tetragonal ordered Zn$_{0.5}$Cd$_{0.25}$Hg$_{0.25}$S (P$\bar{4}$2m) by GGA-PBE → computed energy gap 0.9 eV
AlB2-type tantalum diboride, +1.5% biaxial strain in (0001), no Poisson relaxation by GGA-PBE → mean nearest-neighbour (NN) spacing 2.031 Å, min. Ta–1NN distance 2.462 Å, d$_{max}$ from Ta to its first coordination shell 2.462 Å
Hf1 Mo1 Se4 (P4̄m2) by PET-OMat-S (machine-learned potential) (remark: doubtful) → ΔE$_{f}$ -0.5 eV/atom
monoclinic HfVO$_{4}$ (Pc) by GGA-PBEsol → largest local magnetic moment (spin contribution) 0.987 μB
orthorhombic ditantalum pentoxide (Ta$_{2}$O$_{5}$) (Cmmm) by GGA-PBEsol → cell volume per atom 14 Å³/atom; vs experimental value: Ta2O5 (Pmmm): volume 12.73 Å³/atom (diffraction)
monoclinic ordered SnS$_{1.25}$Se$_{0.75}$ (Cm) by MACE-MPA-0 (machine-learned potential) → bulk elastic modulus 35 GPa
211 MAX phase vanadium aluminium carbide by GGA-PBE → unit-cell edge length a 2.908 Å, lattice parameter c 13.14 Å, density 4.862 g/cm^3, mean nearest-neighbour (NN) spacing 2.198 Å; vs experimental value: a = 2.91, c = 13.19 Å (MAX phase), density 4.8 g/cm³ (211 MAX phase)
GeSiO4 (F-43m) by MS2 → computed E$_{g}$ (direct) 4.378 eV
orthorhombic AuScF$_{4}$ (Cmmm) by DFT-LDA (remark: doubtful) → hole effective mass (harmonic mean over directions) 2.132 m_e
orthorhombic tin(IV) oxide (SnO$_{2}$) (Fddd) by GGA-PBEsol (remark: doubtful) → hole effective mass (harmonic mean over directions) 3.912 m_e
monoclinic ordered MgGe$_{0.5}$Si$_{0.5}$N$_{2}$ (P2$_{1}$), (010)-plane biaxial strain: -1% by PBE+D3 → hole effective mass (harmonic mean over directions) 1.633 m_e
hexagonal Hf$_{2}$P (P$\bar{6}$2m), keeping the Ti$_{2}$P lattice by AM05 → computed energy gap 0.0 eV
monoclinic magnesium metasilicate (MgSiO$_{3}$) (C2/m), (001)-plane biaxial strain: +4.5% by GGA-PBEsol (remark: doubtful) → hole effective mass (harmonic mean over directions) 3.040 m_e
perovskite TiFeO$_{3}$, (100)-plane biaxial strain: +2% by GGA-PBEsol (remark: not the ground state) → unit-cell edge length a 5.101 Å, lattice constant b 7.551 Å, lattice parameter c 5.200 Å, density 5.031 g/cm^3, mean nearest-neighbour (NN) spacing 1.972 Å, min. O–1NN distance 1.946 Å; vs experimental value: unstrained TiFeO3 (ilmenite, R-3): density 4.82 g/cm³
triclinic Si$_{2}$As$_{3}$PO$_{14}$ (P1) by GGA-PBEsol → ΔE$_{f}$ -1.8 eV/atom
MoTe4Br, sheet by HSE06@PBE → computed E$_{g}$ (direct) 1.566 eV